First-principles data

When Mg2BN2Br (space group C2/c) (at 8 GPa) is calculated with DFT-r2SCAN, the volume is 13.8 Å^3/atom.
When CsInCdBr6 (space group P312) is calculated with DFT-r2SCAN, the volume is 39.7 Å^3/atom.
When Al3BAs2P2 (space group Fmm2) is calculated with DFT-HSE06, the volume is 19.1 Å^3/atom.
We ran DFT-r2SCAN on CuIrSiS4 (space group Imma) and found that its volume is 16.6 Å^3/atom.
When SeF6 (space group Im-3m) (at 8 GPa) is calculated with r²SCAN+D3(BJ), the volume is 12.2 Å^3/atom.
We ran mBEEF on Ti2VNi (space group P4/mmm) and found that its volume is 14.0 Å^3/atom.
We ran MACE-MPA-0+D3(BJ) (machine-learned potential) on Na2LaBiTeS3 (space group Pm) and found that its volume is 26.0 Å^3/atom.
When RuPt2Al3 (space group P4/mmm) is calculated with DFT-HSE06, the volume is 13.8 Å^3/atom.
When S (space group C2221) is calculated with BEEF-vdW, the volume is 30.8 Å^3/atom. Experimentally, S (Fddd) has a volume of 25.78 Å³/atom (diffraction).
When ScAuGe (space group P63mc) (+1% uniaxial strain along [11-20]) is calculated with DFT-HSE06, the volume is 18.7 Å^3/atom. When unstrained ScAuGe (P63mc) is measured, the volume is 18.34 Å³/atom (diffraction).
We ran DFT-HSE06 on Sn3Ge4C (space group P3m1) and found that its volume is 23.9 Å^3/atom.
When BaB2GeO6 (space group R-3) (+1.5% uniaxial strain along [0001]) is calculated with r²SCAN+D3(BJ), the volume is 11.7 Å^3/atom.